OsTe2 in Pnnm, (010) surface, 9.6 Å film by HSEsol (remark: doubtful: it includes the strain energy of another functional's geometry) → surface energy 1.41 J/m2
ZrTiTa2Si8 in Amm2, neutral Ti_Si defect (next to 4 Si, 2 Ta and 2 Ti), 36-site supercell, all Δμ = 0 relative to the elemental phases by PBEsol (remark: doubtful: it relaxed to a cell whose proportions differ from the given one's by over 8%) → formation energy 0.41 eV
WNi4 in C2/m by HISS (remark: doubtful: it relaxed to a cell whose proportions differ from the given one's by over 8%) → calculated band gap 0.00 eV
BaSrZn2Sn2 in P-3m1 by r2SCAN → density of states within about 0.2 eV of the Fermi level 0.194 states/eV per atom
MgTl2Cl4 in C2/m by PET-MAD-S 1.6 (machine-learned potential) (remark: without LO-TO splitting) → highest zone-center phonon 280 cm-1
Ta2Ru5As in Pbam, (1 0 0) face, thickness t = 8.1 Å by HSE06 → calculated band gap 0.00 eV
Nb2MoReS8 in Imm2, Se_S defect (site 3 of 4), 1 out of 16 by GFN1-xTB (tight binding) (remark: doubtful: the average over energy may be far from the value at the Fermi level itself, and can even change the other way) → density of states within about 0.4 eV of the Fermi level 0.654 states/eV per atom
CuBiHfS4 in Imma, Ta_Hf defect, 1 out of 4 by MACE-MPA-0 (machine-learned potential) → substitution energy 1.99 eV
La4Ti3O12 in R-3 by HISS → calculated widest gap near the Fermi level 5.310 eV, calculated gap between filled and empty levels 5.310 eV [expt.: band gap 3.95 eV (powder, diffuse reflectance onset)]
TiMo2TaS8 in P-6m2, Se_S defect (site 1 of 4), doped with 12.5% selenium by r²SCAN+SOC → density of states within about 0.4 eV of the Fermi level 0.300 states/eV per atom
M-fergusonite lutetium orthoniobate, P_O defect (3-fold site), 1 out of 16 by SevenNet-l3i5 (machine-learned potential) → substitution energy 6.43 eV
Hg2SeTe in Pmn21, (1 1 0) face, thickness t = 12.0 Å by PBEsol+D3 → ionization potential 5.28 eV
BaAu3Si in I4mm by PBEsol → calculated band gap 0.00 eV
HfZrGa6 in P4/mmm, neutral v_Ga defect (next to 8 Ga, 2 Hf and 2 Zr), cell size N_atoms = 32 by r²SCAN+SOC → density of states within about 0.4 eV of the Fermi level 0.346 states/eV per atom
Ba2OTe in P4/nmm, P_O defect, 1 out of 8 by r2SCAN → substitution energy 5.86 eV
Ag5Al4 in I4/mmm by r2SCAN → lattice constant a 8.750 Å, lattice constant c 3.857 Å, density 7.280 g/cm³, mean distance to the nearest neighbour 2.790 Å, shortest distance between two atoms 2.787 Å
HfPd2Cu in Pmmn, (1 0 0) face, thickness t = 6.8 Å by HSE06 → density of states within about 0.2 eV of the Fermi level 0.240 states/eV per atom
LaY5As6 in C2/m, (0 1 0) face, thickness t = 6.2 Å by HISS → calculated band gap 0.00 eV
MgRuCoGe in F-43m by HSE06 → density of states within about 0.4 eV of the Fermi level 0.268 states/eV per atom
D022 titanium trialuminide, Hg_Al defect (site 1 of 2), 1 out of 27 by r2SCAN → density of states within about 0.4 eV of the Fermi level 0.456 states/eV per atom
Ag3AuS2 in Ibam by HSE06 → calculated smallest direct gap 2.178 eV
Hf2TaS3Te3 in Cm, 2D sheet, layer count 1 by rVV10 → density of states within about 0.2 eV of the Fermi level 0.470 states/eV per atom
Ru7Ir5 in P3m1, Pd_Ru defect (site 3 of 7), doped with 3.57% palladium by r2SCAN → density of states within about 0.4 eV of the Fermi level 0.881 states/eV per atom
YLuS3 in Cmcm, (1 1 0) face, thickness t = 10.7 Å by mBEEF → ionization potential 5.74 eV
Mo3Ru5 in P-6m2, (11-20) face, thickness t = 6.8 Å by HISS → calculated band gap 0.00 eV
TiTaSi in P31m, As substituting for Si (6-fold site), 1 in 9 by PBEsol → substitution energy 0.02 eV
TiCoNi4Al4 in Cm by EAM (force field) (remark: without LO-TO splitting) → highest zone-center phonon 308 cm-1
Hf6TiMnPd4 in I4mm by SOGGA (remark: not the ground state; doubtful: it includes the strain energy of another functional's geometry) → formation energy -0.40 eV/atom
V7Pt in I4/mmm, (100) surface, 4.2 Å film by TASK → work function 4.29 eV
Y2Au2Pb in P42/mnm by HSE06 (remark: doubtful) → density of states within about 0.4 eV of the Fermi level 0.324 states/eV per atom
yttrium hexaboride (YB6) in Pm-3m, (1 1 0) face, thickness t = 14.4 Å by r2SCAN → density of states within about 0.2 eV of the Fermi level 0.173 states/eV per atom
HfAsP in P4/nmm, (100) surface, 14.3 Å film by PBEsol → work function 4.31 eV